r2SCAN gives TlGeP in P3m1 a reflectance (589 nm) of 41.66 %, a refractive index n (λ = 589 nm) of 3.606, an absorption index k at 589 nm of 1.873, a refractive index n (λ = 193 nm) of 1.149 and an absorption index k at 193 nm of 2.429.
HSE06+D3 predicts that Xe in Fm-3m has a mean atomic volume of 71.8 Å3/atom.
r2SCAN gives Ni<sub>2</sub>B in P6<sub>3</sub>/mmc a density of states within about 0.2 eV of the Fermi energy of 0.613 states/eV per atom, a G<sub>Hill</sub> of 53.10 GPa, an E<sub>Hill</sub> of 147.1 GPa, an elastic stiffness constant C<sub>11</sub> of 239.6 GPa, an elastic stiffness constant C<sub>12</sub> of 174.5 GPa and an elastic stiffness constant C<sub>13</sub> of 195.1 GPa.
PBEsol predicts that Ca<sub>2</sub>MgAuN in P4/mmm has an E<sub>f</sub> of -0.73 eV atom⁻¹.
BEEF-vdW predicts that rhombohedral Bi (+2.25% [1-100]/[11-20] shear strain) has a strain energy per atom of 0.950 meV atom⁻¹ and a σ<sub>shear</sub> of 0.388 GPa.
PBEsol gives ScPd<sub>2</sub>Cd in Fm-3m a reflectance (589 nm) of 39.26 %, a refractive index n (λ = 589 nm) of 2.233, an absorption index k at 589 nm of 2.062, a refractive index n (λ = 193 nm) of 1.061 and an absorption index k at 193 nm of 1.835.
HISS gives Ag2IrI6 in R-3 a density of states within about 0.2 eV of the Fermi energy of 0.894 states/eV per atom.
PBEsol gives Sr<sub>7</sub>In<sub>3</sub>O<sub>2</sub> in Cmmm an E<sub>f</sub> of -1.20 eV atom⁻¹.
HSE06 gives HfTiGe2O8 in I-4 (+0.8% biaxial strain in the (001) plane) a strong optical absorption onset E<sub>onset</sub> at 10 μm⁻¹ of 4.321 eV, a reflectance (589 nm) of 13.79 %, a refractive index n (λ = 589 nm) of 2.182, an absorption index k at 589 nm of 0.000, a refractive index n (λ = 193 nm) of 2.521 and an absorption index k at 193 nm of 0.875.
BEEF-vdW predicts that CaFe<sub>5</sub> in P6/mmm has an E<sub>f</sub> of 0.17 eV atom⁻¹.
PET-MAD-S 1.6 (machine-learned potential) predicts that InTlF<sub>6</sub> in P-3 (remark: doubtful: it relaxed to a cell whose proportions differ from the given one's by over 8%) has a G<sub>Hill</sub> of 17.99 GPa, an E<sub>Hill</sub> of 44.38 GPa, a highest phonon frequency at q = 0 for the cell used in the calculation of 591.0 1/cm, an energy per atom referenced to the R-3 atomic arrangement of -0.655 meV atom⁻¹, a Voigt-Reuss-Hill Poisson ratio ν<sub>VRH</sub> of 0.233 and a polycrystalline longitudinal elastic wave velocity v<sub>l</sub> of 2.934 km s⁻¹.
PBEsol+DMFT gives IrPd<sub>2</sub>AgO<sub>6</sub> in R3 a maximum dynamically screened moment of a d shell in the paramagnetic state of 0.240 Bohr magnetons, a highest instantaneous on-site magnetic moment of the d electrons of 1.165 Bohr magnetons and a m*/m<sub>band</sub> of 1.104.
WC predicts that cubic double perovskite Ba2FeMoO6 has a density of states within about 0.2 eV of the Fermi energy of 0.189 states/eV per atom, a spin polarization near E<sub>F</sub> of -99.99 % and a largest single-site spin moment (m<sub>max</sub>) of 3.689 Bohr magnetons. In the lab, Ba2FeMoO6 (Fm-3m) shows an ordered moment of 4.1 μB (for Fe, give or take 0.1, at 10 K, by neutron diffraction, on a powder).
r2SCAN gives ordered In<sub>2</sub>Se<sub>0.5</sub>S<sub>0.5</sub> in Amm2 (under biaxial strain of +0.5% in the (001) plane) a mean atomic volume of 26.0 Å3/atom.
LDA gives Ge2Sn2Se3Te in Amm2 (remark: doubtful: it includes the strain energy of another functional's geometry) an E<sub>f</sub> of -0.17 eV atom⁻¹.
r2SCAN gives SnZrO<sub>3</sub> in P4mm (uniaxial [110] strain of +1%) an a-axis lattice constant of 4.102 Å, a c of 4.318 Å, a crystallographic density D<sub>x</sub> of 5.894 g cm⁻³, a mean NN distance of 2.101 Å, a minimum distance from Sn to its nearest neighbors of 2.433 Å and a longest Sn–X distance (X = first-shell neighbor) of 2.433 Å.